{"formula": "ordered In₀.₅GaAl₀.₅O₃", "sg": "Cm", "xc": "DFT (PBE)", "volume [Å³/atom]": 12}
{"formula": "AlAsPY", "sg": "Pmm2", "xc": "DFT (PBEsol)", "volume [Å³/atom]": 26}
{"formula": "Br₂NbP₂W", "sg": "P6̄m2", "case": "(0001) biaxial strain, ε = +1.6%", "xc": "DFT-LDA", "volume [Å³/atom]": 19}
{"formula": "Al₂AsBSb₂", "sg": "Cm", "xc": "MACE-MPA-0 (machine-learned potential)", "volume [Å³/atom]": 23}
{"formula": "arsenopyrite-type RuSSb", "xc": "DFT (PBEsol)", "volume [Å³/atom]": 18}
{"formula": "CsKTe", "sg": "F4̄3m", "xc": "r2SCAN+D4", "volume [Å³/atom]": 53}
{"formula": "CoO₂Zn", "sg": "Cm", "case": "(001) biaxial strain, ε = -3%", "xc": "rigid-ion Morse (force field)", "volume [Å³/atom]": 11}
{"formula": "Fe₇NiPt₈", "sg": "Cmmm", "case": "(001) biaxial strain, ε = -3%", "xc": "EAM (force field)", "volume [Å³/atom]": 12}
{"formula": "CuIn₂Ni₃", "sg": "P6̄m2", "xc": "MACE-MPA-0 (machine-learned potential)", "volume [Å³/atom]": 16}
{"formula": "F₁₂K₄MnZn₃", "sg": "R3̄m", "xc": "PBE+U", "volume [Å³/atom]": 15}
{"formula": "AgB₂C₂Li", "sg": "P3̄m1", "xc": "PET-OMat-S (machine-learned potential)", "volume [Å³/atom]": 9}
{"formula": "Ni", "xc": "SevenNet-0 (machine-learned potential)", "volume [Å³/atom]": 11, "measured": "volume = 10.94 Å³/atom (293 K, diffraction)"}
{"formula": "CSn", "sg": "P3m1", "xc": "DFT (PBE)", "volume [Å³/atom]": 17}
{"formula": "ordered In₀.₂₅Ga₀.₂₅Al₀.₅P", "sg": "R3m", "case": "(101̄0) biaxial strain, ε = +0.75%", "xc": "GFN1-xTB (tight binding)", "volume [Å³/atom]": 23}
{"formula": "thortveitite-type O₇Si₂Y₂", "case": "(100) biaxial strain, ε = -1%", "xc": "DFT (r2SCAN)", "volume [Å³/atom]": 13, "measured": "unstrained O7Si2Y2 (C2/m): volume = 12.91 Å³/atom (100 K, diffraction)"}
{"formula": "stannite-type Cu₂FeSe₄Sn", "xc": "DFT (PBE)", "volume [Å³/atom]": 24}
{"formula": "As₂Ga₇N₂P₃", "sg": "Cm", "xc": "DFT (PBEsol)", "volume [Å³/atom]": 18}
{"formula": "CoZnV2O7", "sg": "C2", "xc": "PBE+U", "volume [Å³/atom]": 14}
{"formula": "AuInN₂Sr₄", "sg": "Amm2", "case": "uniaxial strain ε = +3.6% along [100]", "xc": "SevenNet-l3i5 (machine-learned potential)", "volume [Å³/atom]": 26}
{"formula": "Ge₂Si₂Ti₃V", "sg": "Pm", "case": "(010) biaxial strain, ε = -2.4%", "xc": "DFT (r2SCAN)", "volume [Å³/atom]": 14}
{"formula": "Cd2TiSnO6", "sg": "R3", "case": "+0.8% biaxial strain in the (0001) plane", "xc": "DFT (PBEsol)", "volume [Å³/atom]": 12}
{"formula": "S₄Zr₃", "sg": "Cmmm", "case": "(100) biaxial strain, ε = -1.5%", "xc": "DFT (PBE)", "volume [Å³/atom]": 19}
{"formula": "ordered Mg₀.₅Zn₀.₅O", "sg": "P4̄m2", "xc": "DFT-LDA", "volume [Å³/atom]": 11}
{"formula": "Mg₃Ni₂₀P₆", "sg": "Fm3̄m", "xc": "DFT (PBE)", "volume [Å³/atom]": 12}
{"formula": "Mg3ZnO4", "sg": "P3m1", "case": "-3% biaxial strain in the (11-20) plane", "xc": "DFT (PBEsol)", "volume [Å³/atom]": 12}
{"formula": "HfTe₂", "sg": "P3̄m1", "xc": "optB88-vdW", "volume [Å³/atom]": 32}
{"formula": "ordered ZnS₀.₅Se₀.₅", "sg": "R3̄m", "xc": "PET-MAD-S 1.6 (machine-learned potential)", "volume [Å³/atom]": 17}
{"formula": "Sb4Ga4P5As3", "sg": "Cm", "xc": "DFT (PBE)", "volume [Å³/atom]": 25}
{"formula": "AgCo₂Ti", "sg": "P6̄m2", "xc": "EAM (force field)", "volume [Å³/atom]": 14}
{"formula": "In4Te2SeS", "sg": "P3m1", "case": "-3% biaxial strain in the (0001) plane", "xc": "PET-OMat-S+D3(BJ) (machine-learned potential)", "volume [Å³/atom]": 30}
{"formula": "ordered Sc₀.₂₅Al₀.₇₅N", "sg": "Cm", "case": "(100) biaxial strain, ε = +2%", "xc": "DFT (r2SCAN)", "volume [Å³/atom]": 12}
{"formula": "Cd₅MgS₆", "sg": "P31m", "xc": "PET-OMat-S (machine-learned potential)", "volume [Å³/atom]": 26}